DFT results

Task: estimate the EAM (force field) result for face-centered cubic metallic lead.
Answer: cell volume per atom 30.3 A^3/atom
Experiment gives it a volume of 30.32 Å³/atom (diffraction).

Q: What does r2SCAN give for rhombohedral potassium dichloroiodate(I) (KICl2) in R-3m, no. 166?
A: The cell volume per atom is 32.3 A^3/atom.
Experiment gives KICl2 (P21/c) a volume of 33.47 Å³/atom (diffraction).

Task: estimate the LDA result for wurtzite zinc telluride in P63mc, no. 186.
Answer: cell volume per atom 27.1 A^3/atom
Experimentally, it has a volume of 27.59 Å³/atom (diffraction).

Task: estimate the SevenNet-0 (machine-learned potential) result for trigonal Hf2TiC3 in P-3m1, no. 164.
Answer: cell volume per atom 11.8 A^3/atom

Task: estimate the optB88-vdW result for cubic Ti3AlC in Pm-3m, no. 221.
Answer: cell volume per atom 14.6 A^3/atom

Task: estimate the PBEsol result for orthorhombic zirconium disilicide (ZrSi2) in Fddd, no. 70.
Answer: cell volume per atom 16.2 A^3/atom
When ZrSi2 (Cmcm) is measured, the volume is 16.79 Å³/atom (diffraction).

Task: estimate the r2SCAN result for trigonal TaVGe in P3m1, no. 156.
Answer: cell volume per atom 16.4 A^3/atom

Task: estimate the PBE+D3(BJ) result for cubic cesium auride (CsAu) in Pm-3m, no. 221 (uniaxially strained by -1.2% along [001]).
Answer: cell volume per atom 38.2 A^3/atom
When unstrained CsAu (Pm-3m) is measured, the volume is 38.60 Å³/atom (293 K, diffraction).

Task: estimate the PBE result for AlB2-type tantalum diboride.
Answer: cell volume per atom 9.2 A^3/atom
Experimentally, it has a volume of 8.98 Å³/atom (diffraction).

Task: estimate the PBEsol result for Cd2STe in P-4m2.
Answer: cell volume per atom 29.3 A^3/atom

Q: What does MS2 give for hexagonal YGa2 in P6/mmm, no. 191?
A: The cell volume per atom is 20.4 A^3/atom.
Measurements on YGa2 (P6/mmm) find a volume of 21.05 Å³/atom (diffraction).

Task: estimate the PBEsol result for trigonal HfSiC2 in P3m1, no. 156.
Answer: cell volume per atom 13.0 A^3/atom

Q: What does optB88-vdW give for MgBe2P2 in P-3m1?
A: The cell volume per atom is 14.4 A^3/atom.

Task: estimate the PBEsol result for cubic TaNi2Ga in Fm-3m, no. 225.
Answer: cell volume per atom 12.9 A^3/atom
When it is measured, the volume is 13.05 Å³/atom (diffraction).

Q: What does PET-OMAD-S (machine-learned potential) give for delafossite copper gallium oxide (pressurized to 15 GPa)?
A: The cell volume per atom is 10.1 A^3/atom.
Experimentally, CuGaO2 (R-3m) at ambient pressure has a volume of 11.32 Å³/atom (diffraction).

Task: estimate the MACE-MPA-0+D3(BJ) (machine-learned potential) result for tetragonal AlB2N3 in I-4m2, no. 119 (biaxially strained by +0.8% in the (001) plane).
Answer: cell volume per atom 7.3 A^3/atom